Task: estimate the WC result for tetragonal ordered KLiSe0.5Te0.5 (space group P4mm) (remark: doubtful: it includes the strain energy of another functional's geometry).
Answer: heat of formation -1.14 eV per atom

Q: What does DFT (PBEsol) give for rhombohedral Fe3Cu4 (space group R3) (under biaxial strain of +4.5% in the (10-10) plane, other dimensions fixed)?
A: The average nearest-neighbor distance is 2.484 Å, the minimum first-shell coordination distance d_min of Cu is 2.502 Å and the longest Cu bond length in the first coordination shell is 2.651 Å.

Task: estimate the HISS result for Ir2PtAl3 (space group Cmmm).
Answer: V/N 13.5 A^3/atom

Task: estimate the RPA@r²SCAN result for HfZnGa2 (space group P4/mmm) (remark: doubtful: it includes the strain energy of another functional's geometry).
Answer: heat of formation -0.39 eV per atom

Q: What does hybrid DFT (HSE06) give for 21H-SiC (space group P3m1) (+1% biaxial strain in the (0001) plane)?
A: The unit-cell edge length a is 3.105 Å, the c is 52.66 Å, the crystal density is 3.181 g/cm³, the average nearest-neighbor distance is 1.888 Å, the minimum first-shell coordination distance d_min of C is 1.886 Å and the longest C bond length in the first coordination shell is 1.898 Å.
When unstrained SiC (19H, P3m1) is measured, a = 3.08, c = 47.85 Å. When unstrained SiC (α, P63mc) is measured, the density is 3.2 g/cm³ (ceramic, sintered).

Q: What does DFT (r2SCAN) give for rhombohedral NaYSSe (space group R3m)?
A: The strong-absorption edge at α = 10 × 10⁴ cm⁻¹ is 3.330 eV, the reflectance R at λ = 589 nm is 18.67 %, the index of refraction n for 589 nm light is 2.522, the extinction coefficient κ (λ = 589 nm) is 0.000, the index of refraction n for 193 nm light is 2.260 and the extinction coefficient κ (λ = 193 nm) is 1.709.

Q: What does hybrid DFT (HSE06) give for orthorhombic YBO2Se (space group Cmc21) (-1.2% [010] uniaxial strain)?
A: The calculated electronic band gap is 3.33 eV.
Measurements on unstrained YBO2Se (Cmc21) find a band gap of 3.45 eV (optical).

Task: estimate the PBEsol+DMFT result for tetragonal spinel ZnV2O4 (P = 2 GPa).
Answer: max. long-lived d moment (PM state) 1.870 μ_B and maximum instantaneous local moment of a d shell 2.126 μ_B

Q: What does DFT (r2SCAN) give for rhombohedral Co3Ga2In2 (space group R-3m) ((10-10) biaxial strain, ε = +1.5%)?
A: The V/N is 15.0 A^3/atom.

Task: estimate the DFT (r2SCAN) result for rhombohedral ScGe3O6H3 (space group R3m) (P = 6 GPa).
Answer: calculated Eg (direct) 2.314 eV

Task: estimate the PET-OMat-S (machine-learned potential) result for tetragonal Co2PdGeSi2 (space group P4/mmm).
Answer: V/N 12.7 A^3/atom

Q: What does DFT (PBEsol) give for A15 molybdenum?
A: The V/N is 15.5 A^3/atom.
Experiment gives Mo (Im-3m) a volume of 15.57 Å³/atom (diffraction).

Q: What does SCAN0 give for orthorhombic B3P2As (space group Pmm2) (P = 8 GPa)?
A: The calculated Eg (direct) is 2.740 eV.

Q: What does hybrid DFT (HSE06) give for hexagonal ZrPdGa (space group P63/mmc)?
A: The heat of formation is -0.85 eV per atom.

Task: estimate the DFT (r2SCAN) result for Al5B2P5As2 (space group Imm2).
Answer: V/N 18.5 A^3/atom

Task: estimate the DFT (LDA) result for cubic MnPtCuAl (space group F-43m) (moments aligned ↑↑↓↓).
Answer: electronic density of states near the Fermi level (within about 0.4 eV) 0.578 states/eV per atom and maximum site-projected spin moment 3.227 μ_B